Calculated properties

With DFT-r2SCAN, we obtain for DyNiCuSi2 (P4/nmm) a cell volume per atom of 15 A^3/atom. Calculations on Nb3CAs (Cmcm) with DFT-PBEsol yield a cell volume per atom of 15 A^3/atom. With DFT-r2SCAN, we obtain for LaC6O (P-3m1) a cell volume per atom of 11 A^3/atom. Calculations on BaLaThCu2AuBi4 (Cc) with r2SCAN+rVV10 yield a cell volume per atom of 27 A^3/atom. Calculations on Lu2BC2 (I4/mmm) with DFT-PBEsol yield a cell volume per atom of 13 A^3/atom. With DFT-r2SCAN, we obtain for Ni2FeS3 (P63/mcm) a cell volume per atom of 15 A^3/atom. Calculations on ordered Ti2NbGa0.5Al0.5H (C2) with DFT-r2SCAN yield a cell volume per atom of 14 A^3/atom. Calculations on In2Ga5Sb3Te6 (F222) with DFT-HSE06 yield a cell volume per atom of 33 A^3/atom. With DFT-r2SCAN, we obtain for TiMnFeBe (F-43m) a cell volume per atom of 12 A^3/atom. Calculations on CuAs2 (P2_1/c) with DFT-HSE06 yield a cell volume per atom of 20 A^3/atom. With DFT-r2SCAN, we obtain for Re3CoOs (Ama2) a cell volume per atom of 14 A^3/atom. Calculations on CaSnTe2 (C2/m) with r2SCAN+rVV10 yield a cell volume per atom of 32 A^3/atom. With DFT-PBEsol, we obtain for MgTi3Ta2N6 (C2/m) a cell volume per atom of 10 A^3/atom. With rev-vdW-DF2, we obtain for Bi3PTe2Br2 (R3m) a cell volume per atom of 32 A^3/atom. Calculations on ordered Hf0.5Zr0.5N (P4/mmm) with DFT-r2SCAN yield a cell volume per atom of 12 A^3/atom. With DFT-r2SCAN, we obtain for Mg8Cu2AgIn3 (P4/mmm) a cell volume per atom of 20 A^3/atom. Calculations on SrAc2Si2O8 (R-3m) with r2SCAN+rVV10 yield a cell volume per atom of 13 A^3/atom. Calculations on Ba2Hg(BO3)2 (C2/m) with r2SCAN0 yield a cell volume per atom of 14 A^3/atom. Calculations on antimony telluride (P6_3mc) with r2SCAN+rVV10 yield a cell volume per atom of 33 A^3/atom. Experimentally, Sb2Te3 (R-3m) has a volume of 31.97 Å³/atom (302 K, diffraction). With DFT-r2SCAN, we obtain for Ba2Zn5O7 (Cmc2_1) a cell volume per atom of 14 A^3/atom. With DFT-r2SCAN, we obtain for Ba2SnTaO6 (Fm-3m) a cell volume per atom of 15 A^3/atom. Calculations on In2AlS4 (Fd-3m) with DFT-r2SCAN yield a cell volume per atom of 22 A^3/atom. With r2SCAN+rVV10, we obtain for CsTlIn2Te4 (C2/c) a cell volume per atom of 41 A^3/atom. With DFT-r2SCAN, we obtain for ThAl4C4 (P-3m1) a cell volume per atom of 13 A^3/atom. With r2SCAN+rVV10, we obtain for LiBi3S5 (C2/m) a cell volume per atom of 24 A^3/atom. Calculations on Ba2Ta5Nb10O32 (R3) with DFT-r2SCAN yield a cell volume per atom of 13 A^3/atom. With DFT-HSE06, we obtain for TiTaOs4AlSi (P4/mmm) a cell volume per atom of 14 A^3/atom. With DFT-r2SCAN, we obtain for NaC6 (P6/mmm) a cell volume per atom of 10 A^3/atom. With PBE0, we obtain for Ba2Te7O16 (C2) a cell volume per atom of 19 A^3/atom. Calculations on NdNbO4 (I41/amd) with r2SCANh yield a cell volume per atom of 16 A^3/atom. Experimentally, NdNbO4 (C2/c) has a volume of 13.22 Å³/atom (diffraction). With r2SCANh, we obtain for InPa3N6 (Cmc2_1) a cell volume per atom of 14 A^3/atom. With DFT-r2SCAN, we obtain for Cs2RbCa2VMo2O12 (Cc) a cell volume per atom of 18 A^3/atom.